| formula | space group | system | theory | remark | result | measured |
|---|---|---|---|---|---|---|
| In₆NBr₃ | Fm3̄m, #225 | - | GGA-PBE | - | calculated band gap 0.0 eV | - |
| SnGeS4 | P-421m | - | MACE-MPA-0+D3(BJ) (machine-learned potential) | without LO-TO splitting | highest optical phonon frequency at Γ 346 1/cm | - |
| KLaHf₂O₆ | Amm2, #38 | at 4 GPa | PBE0 | - | calculated band gap 5.8 eV | - |
| KLaZr2O6 | Amm2 | - | GGA-PBEsol | - | lowest Γ-point phonon frequency excluding acoustic modes (imaginary reported as negative) -27.52 1/cm | - |
| SmB₅P | P4mm, #99 | +3.6% uniaxial strain along [001] | GGA-PBE | - | cell volume per atom 12 Å³ per atom | - |
| ordered W₀.₅Mo₀.₅SSe | P6̄m2, #187 | +3% biaxial strain in the (0001) plane, other dimensions held | rev-vdW-DF2 | - | E_strained − E_unstrained 25.87 meV per atom; ⟨σ_∥⟩ (tension positive) 6.672 GPa | - |
| NbP (niobium monophosphide) | I4₁md, #109 | - | GGA-PBEsol | - | stiffness matrix element C44 99.71 GPa; ν_VRH 0.270; polycrystalline longitudinal sound velocity 7.304 km s⁻¹; polycrystalline transverse sound velocity 4.100 km s⁻¹; Debye temperature derived from elastic moduli 543.3 K | C44 = 109 GPa (tetragonal non-centrosymmetric, single crystal, 77 K, ultrasound pulse-echo) |
| cubic zinc monosulfide | - | +0.5% uniaxial strain along [110] | WC | - | cell volume per atom 20 Å³ per atom | unstrained ZnS (F-43m): volume = 19.84 Å³/atom (diffraction) |
| BaLaTi₂O₆ | Fm3̄m, #225 | - | r²SCAN | - | ν_VRH 0.264; polycrystalline longitudinal sound velocity 7.319 km s⁻¹; polycrystalline transverse sound velocity 4.143 km s⁻¹; Debye temperature derived from elastic moduli 591.9 K | - |
| Ba2ZrSnO6 | Fm-3m | at 6 GPa | r²SCAN | - | cell volume per atom 14 Å³ per atom | - |
| NiCu₂Ti | F4̄3m, #216 | - | SevenNet-0 (machine-learned potential) | - | cell volume per atom 13 Å³ per atom | - |
| NaCuH₂Te₂ | Pccm, #49 | - | r²SCAN | - | calculated direct band gap 1.534 eV | - |
| Ti2NbVO8 | Pmmm | - | GGA-PBEsol | - | longest O–X distance (X = first-shell neighbor) 1.997 Å | - |
| Cs₂PbS₃ | Cmcm, #63 | - | GGA-PBE | - | CBM effective mass 0.83 m_0 | - |
| FeCr₂S₄ (iron thiochromite) | Fd3̄m, #227 | +2.4% uniaxial strain along [110] | HSE | - | total magnetic moment per atom 0.3 μ_B/atom | unstrained FeCr2S4 (spinel, Fd-3m): saturation moment per atom = 0.214 μB |
| ordered PtGe₀.₅Si₀.₅ | Pmc2₁, #26 | +1.5% biaxial strain in the (001) plane | GGA-PBE | - | longest Pt–X distance (X = first-shell neighbor) 3.037 Å; lattice strain perpendicular to the (001) planes -1.407 % | - |
| ordered PbTi₀.₅Hf₀.₅O₃ | Pmm2, #25 | -3% biaxial strain in the (001) plane | optB88-vdW | - | E_strained − E_unstrained 15.64 meV per atom; ⟨σ_∥⟩ (tension positive) -5.106 GPa | - |
| alpha-B | R-3m | -1.6% biaxial strain in the (10-10) plane | GGA-PBEsol | - | calculated direct band gap 1.649 eV | B (amorphous): smallest direct gap = 1.38 eV (film, from spectral dependence of imaginary permittivity, optical constants) |
| Sb₂O₅ (antimonic oxide) | P2₁/c, #14 | - | r²SCAN | - | cell volume per atom 11 Å³ per atom | Sb2O5 (C2/c): volume = 11.37 Å³/atom (diffraction) |
| ordered Ge₀.₃₁₂₅Si₀.₆₈₇₅ | Pm, #6 | +2% biaxial strain in the (010) plane | Tersoff (force field) | - | cell volume per atom 21 Å³ per atom | - |
| stannite Cu2CdGeSe4 | I-42m | - | PET-OMAD-S (machine-learned potential) | - | cell volume per atom 23 Å³ per atom | - |
| VZr | Pm3̄m, #221 | +1.2% uniaxial strain along [001] | MACE-MPA-0 (machine-learned potential) | - | E_strained − E_unstrained 0.727 meV per atom; σ_uniaxial (tensile > 0) 1.054 GPa | - |
| Y₂O₃ (yttrium sesquioxide) | P2₁/m, #11 | +0.75% biaxial strain in the (010) plane | DFT-LDA | - | calculated band gap 2.6 eV | unstrained Y2O3 (cubic, Ia-3): band gap = 5.6 eV |
| ordered Ba₀.₅Sr₀.₅Hf₀.₅Zr₀.₅O₃ | P2/m, #10 | at 6 GPa | HSE06@PBE | - | calculated band gap 5.2 eV | - |
| Mo₂N (dimolybdenum nitride) | R3̄m, #166 | - | GGA-PBEsol | - | lattice parameter a 2.873 Å; lattice parameter c 14.76 Å; theoretical density 9.726 g/cm3; average nearest-neighbor distance 2.125 Å; min. N–1NN distance 2.125 Å; longest N–X distance (X = first-shell neighbor) 2.125 Å | Mo2N (phase not stated): density = 9.46 g/cm³ |
| ZnMnTe2 | Cm | - | GGA-PBE | - | maximum site-projected spin moment 4.631 Bohr magnetons | - |
| alpha-elemental bismuth | - | - | PBE+SOC | doubtful | mean density of states in a window of roughly ±0.4 eV centred on E_F 0.224 states/eV per atom | - |
| MgO (magnesium monoxide) | Fm3̄m, #225 | - | HSE06@PBE | - | calculated band gap 6.6 eV | band gap = 7.6 eV |
| TlGaPAs | Ima2 | - | MACE-MPA-0 (machine-learned potential) | - | cell volume per atom 26 Å³ per atom | - |
| ordered SnS₀.₇₅Se₀.₂₅ | Imm2, #44 | -3% uniaxial strain along [100] | mBJ | - | calculated direct band gap 0.665 eV | SnS0.75Se0.25 (alloy, orthorhombic, Pnma): smallest direct gap = 1.2 eV (film, UV-Vis transmission) |
| Sc₄In₃N₇ | R3̄m, #166 | R-3m order with 29% unlike pairs | GGA-PBE | - | energy relative to the R3m ordering 0.553 meV per atom | - |
| Ag₂CuSn | P2₁/m, #11 | +0.5% uniaxial strain along [001] | PET-OMat-S (machine-learned potential) | - | cell volume per atom 18 Å³ per atom | - |